When Ta$_2$Nb$_2$B$_3$C [Cmcm] is calculated with PBE, the volume is 11 Å3/atom.
We ran PBE on NiMnFe$_2$O$_6$ [R3] and found that its volume is 10 Å3/atom.
When cubic perovskite SrTcO$_3$ is calculated with r²SCAN, the volume is 12 Å3/atom.
We ran r²SCAN on Cs2NaCd3 [P63/mmc] (no spin) and found that its volume is 39 Å3/atom.
We ran r²SCAN on BaV3S6 [P-31m] and found that its volume is 23 Å3/atom.
When CsAlI$_4$ [Pnma] is calculated with r²SCAN+rVV10, the volume is 46 Å3/atom.
When TiCo$_2$Zn [Fm-3m] is calculated with r²SCAN, the volume is 12 Å3/atom.
When Ca$_5$(BO$_3$)$_3$F [Cm] is calculated with r²SCAN, the volume is 13 Å3/atom. As measured, Ca5(BO3)3F (Cm) has a volume of 12.59 Å³/atom (diffraction).
We ran r²SCAN on NaLiSe [Pnma] and found that its volume is 19 Å3/atom.
When Ni$_4$GaSi [Pmn2$_1$] is calculated with PBEsol, the volume is 11 Å3/atom.
When Al$_3$BO$_6$ [P2$_1$] is calculated with HSE06, the volume is 8 Å3/atom.
When Cu$_9$O$_2$(PO$_4$)$_4$(OH)$_2$ [P-1] is calculated with r²SCAN, the volume is 11 Å3/atom. Experiment gives it a volume of 10.77 Å³/atom (297 K, diffraction).